Crystal & Symmetry & Case & Method & Remark & Result & measured \\
\hline
trigonal ordered InAs₀.₅Sb₀.₅ & P3m1 & - & DFT-PBEsol & - & GH 21.61 GPa; Young's modulus (Voigt–Reuss–Hill average) 56.34 GPa; elastic constant C11 78.33 GPa; elastic constant C12 36.57 GPa; elastic constant C13 26.48 GPa; elastic constant C33 94.25 GPa & - \\
tetragonal LaPdMnGe₂ & I-4m2 & +2% (110) biaxial strain & GAM & - & volume 20.7 Å^3/atom & - \\
orthorhombic TaNb₂AsSb₂ & Imm2 & - & DFT-PBEsol & - & GH 66.39 GPa; Young's modulus (Voigt–Reuss–Hill average) 173.8 GPa; Poisson's ratio (Voigt–Reuss–Hill average) 0.309; longitudinal acoustic velocity (polycrystalline average) 4.979 km/s; transverse sound velocity vt of the polycrystalline aggregate 2.618 km/s; θD from elastic constants 323.4 K & - \\
orthorhombic CaHg & Cmcm & - & AM05 & - & calculated energy band gap 0.00 eV & CaHg (B2 (CsCl type), Pm-3m): band gap 0 eV (a metal, no gap) \\
tetragonal GaAl₃P₂Sb₂ & P-4m2 & - & DFT-PBEsol & - & calculated minimum direct band gap 0.748 eV & - \\
GeTiO4 & Cc & - & DFT-PBEsol & - & volume 21.1 Å^3/atom & - \\
tetragonal ScAlSn & I4/mmm & - & hybrid DFT (HSE06) & doubtful: it includes the strain energy of another functional's geometry & heat of formation -0.48 eV/atom & - \\
hexagonal Nb₂N & P6₃/mmc & lattice parameters set to Mo₂N values & TM & - & density of states within about 0.2 eV of the Fermi energy 0.463 states/eV per atom & - \\
cubic Ni₇Au & Fm-3m & - & hybrid DFT (HSE06) & doubtful: the cells may be in different spin or electronic states, so their differences needn't come from the stated change & lowest zone-centre optic mode frequency (negative when imaginary) 108.7 cm⁻¹ & - \\
NaBiTi2O6 & R3 & - & DFT (r2SCAN) & - & volume 11.8 Å^3/atom & - \\
rhombohedral RbBaSrTlI₆ & R3 & - & vdW-DF2 & - & directionally averaged hole effective mass (harmonic mean) 2.131 m₀ & - \\
orthorhombic MgSiPAs & I2₁2₁2₁ & - & DFT-PBEsol & - & transverse sound velocity vt of the polycrystalline aggregate 3.134 km/s; θD from elastic constants 372.6 K & - \\
cubic ordered Ta₀.₅Nb₀.₅Co₃ & Fm-3m & +2% (110) biaxial strain & DFT-PBEsol & - & bulk resistivity at room temperature 13.2 μΩ cm & - \\
hexagonal CsScS₂ & P6₃/mmc & P = 1.5 GPa & DD-r2SCANH & - & calculated energy band gap 3.17 eV & - \\
ZrCo2Zn & I4/mmm & on the lattice of VCo2Zn & PET-OMat-S (machine-learned potential) & - & lowest zone-centre optic mode frequency (negative when imaginary) 254.0 cm⁻¹ & - \\
tetragonal BaWO₄ & - & - & DFT (LDA) & - & heat of formation -2.98 eV/atom & formation enthalpy -2.91 eV/atom (298 K) \\
monoclinic ordered Sn₀.₈₇₅Ge₀.₁₂₅ & Cm & - & DFT (r2SCAN) & - & a 16.94 Å; unit-cell edge length b 4.553 Å; unit-cell parameter c 7.887 Å; theoretical density 5.569 g/cm^3; average nearest-neighbour interatomic distance 2.755 Å; angle β between the conventional lattice vectors a and c 117.7 ° & - \\
2H-WS₂ & - & - & DFT (LDA) & - & calculated energy band gap 0.93 eV & band gap 1.35 eV (layer-type) \\
rhombohedral NaTaO₃ & R3c & - & DFT-PBEsol & - & volume 11.9 Å^3/atom & NaTaO3 (Pnma): volume 11.74 Å³/atom (diffraction) \\
rhombohedral CsZn₄P₃ & R-3m & - & M06 & - & calculated energy band gap 1.65 eV & - \\
hexagonal Hf₂GaN & P6₃/mmc & uniaxial strain ∥ [1-100]: +1.5% & DFT-PBEsol & - & lowest zone-centre optic mode frequency (negative when imaginary) 57.51 cm⁻¹ & - \\
monoclinic ordered Cs₀.₅K₀.₅O & C2/c & - & DFT-PBEsol & - & electron effective mass 0.99 m₀ & - \\
tetragonal MgLuNS & P4/mmm & - & PET-OMat-S+D3(BJ) (machine-learned potential) & without LO-TO splitting & highest optical phonon frequency at Γ 419 cm⁻¹ & - \\
rhombohedral B₃AlP₂As₂ & R3m & - & hybrid DFT (HSE06) & - & calculated energy band gap 0.00 eV & - \\
tetragonal BaCu₂P₄ & I4/mmm & - & DFT (r2SCAN) & - & bulk resistivity at room temperature 78.3 μΩ cm & - \\
tetragonal Ba₂Au₂CoO₂Se₂ & I4/mmm & lattice parameters set to Ba₂Ag₂CoO₂Se₂ values & PET-OMat-S (machine-learned potential) & - & lowest zone-centre optic mode frequency (negative when imaginary) -53.36 cm⁻¹ & - \\
cubic ordered Mg₀.₇₅Zn₀.₂₅O & P-43m & P = 4 GPa & DD-r2SCANH & - & calculated minimum direct band gap 6.138 eV & - \\
orthorhombic W₃TiRh₂ & Fmm2 & - & BEEF-vdW & - & density of states within about 0.2 eV of the Fermi energy 0.932 states/eV per atom & - \\
tetragonal Rb₂AuF₅ & P4/mmm & - & hybrid DFT (HSE06) & - & calculated energy band gap 2.41 eV & - \\
orthorhombic CaO₃ & Aea2 & - & SevenNet-0+D3(BJ) (machine-learned potential) & - & incompressibility 70 GPa & - \\
rhombohedral LaAlGa₂O₆ & R-3 & - & r2SCAN+D3(BJ)-ATM & - & directionally averaged hole effective mass (harmonic mean) 1.634 m₀ & - \\
tetragonal TiWMo₂Si₈ & P4/mmm & - & rev-vdW-DF2 & - & heat of formation -0.42 eV/atom & - \\